Simulation summary

## hexagonal Ba₃Ti₃O₆(BO₃)₂ (0001) (P-62m)
r²SCAN results
valence band maximum below the vacuum level: 4.66 eV

## Fe3GaGe2 (P6/mmm)
r2SCAN+DMFT at 600 K with a fixed double counting results
magnetic-ion PDOS normalized to the total DOS at the poorer DMFT gap edge (0 when the gap is absent or determined by a wide band): 0.00 %

## tetragonal ordered MgTe₀.₂Se₀.₈ (I-4m2)
derived from diffusion Monte Carlo on cohesion (with LDA's fixed nodes) and from the RPA on formation and cohesion (on r2SCAN's orbitals) results
amount by which the random phase approximation underestimates the cohesive energy: 0.17 eV per atom

## orthorhombic Pt₅Ga₂Al (Pbam)
r²SCAN results
crystal density: 16.05 g cm⁻³
crystal binding energy relative to isolated atoms: 5.42 eV per atom
N(E_F): 0.273 per eV per atom

## triclinic Bi₂S₆O₂₁ (P-1)
r2SCAN+rVV10 results
crystal density: 4.16 g cm⁻³
energy relative to competing phases: -39 meV/atom
crystal binding energy relative to isolated atoms: 4.29 eV per atom

## tetragonal MgZr₂Ag (P4mm)
the RPA on a reaction (on r2SCAN's orbitals, with some energies from r2SCAN) results
remark: with the correction of another form of a product
RPA-calculated energy liberated on incorporation of H₂: 1.75 eV per molecule

## CuGa2AsS2 (I-4m2), (001) surface
r2SCAN+rVV10 results
valence band maximum below the vacuum level: 5.05 eV

## monoclinic ordered K₀.₅Li₀.₅F (C2/c)
r²SCAN results
total magnetic moment per atom: 0.00 μ_B/atom

## HgCd3Se4 (P-43m)
r2SCAN+rVV10 results
total magnetic moment per atom: 0.00 μ_B/atom

## tetragonal ZrPt₈ (I4/mmm), temperature: 300
Boltzmann equation in r2SCAN results
remark: without scattering by electrons; metallic, and in good metals electrons carry most of the heat; the lattice part leaves out scattering by electrons, so may be too high
κ_l,avg (300 K, phonon BTE, r2SCAN): 5.30 W m-1 K-1
minimum over directions of the lattice thermal conductivity κ_l at 300 K from r2SCAN Boltzmann transport: 4.88 W m-1 K-1
ratio of κ_L in the most conductive direction to that in the least conductive at 300 K (Boltzmann transport, r²SCAN): 1.25

## SrFeSbO5 (C2/c)
HSE06 results
calculated direct band gap: 4.00 eV
crystal density: 5.21 g cm⁻³
energy relative to competing phases: -1 meV/atom

## O-phase Ti₂NbAl (221)
r²SCAN results
workfunction: 4.31 eV

## orthorhombic Ti₃MoRh (100) (Cmcm)
r²SCAN results
surface formation energy: 2.26 J/m²

## hexagonal KCoH₃ (P6₃/mmc)
r²SCAN results
H₂ release energy: 0.30 eV per molecule
first-step weight loss due to H₂ release: 1.00 %

## hexagonal LaPtP (P6₃/mmc)
r²SCAN results
total magnetic moment per atom: 0.00 μ_B/atom

## tetragonal ordered Hg₀.₂Cd₀.₈S (I-4)
HSE06 results
calculated band-gap energy: 1.77 eV

## tetragonal Mn₅ZnGa₄ (P4/mmm)
r²SCAN results
remark: the magnetic order is undecided
total magnetic moment per atom: 0.35 μ_B/atom

## triclinic CaB₄O₆F₂ (P-1)
r2SCAN+rVV10 results
total magnetic moment per atom: 0.00 μ_B/atom

## orthorhombic cobalt(II) tellurite (CoTeO₃) (Pbca), (010)-oriented surface
r²SCAN results
surface formation energy: 0.37 J/m²

## triclinic (CH₆N₃)(C₃H₂O₅N₅)·H₂O (P-1)
r2SCAN+rVV10 results
average volume per atom: 8.6 A^3/atom
expt.: volume 9.00 Å³/atom (150 K, diffraction)

## SbSiSe3 (R-3)
AFQMC on cohesion (with the RPA's size correction) results
atomisation energy per atom calculated with AFQMC: 3.44 eV per atom
fraction of the cohesive energy due to electron correlation: 61 %

## Pd7Se2 (P21/c)
r²SCAN results
formation energy from the elements: -0.17 eV per atom

## orthorhombic Rb₃Ga₂As₂ (Immm)
r²SCAN results
total magnetic moment per atom: 0.00 μ_B/atom

## quaternary Heusler MnFeCoGa
r²SCAN results
rigidity modulus: 58 GPa
modulus of elasticity: 153 GPa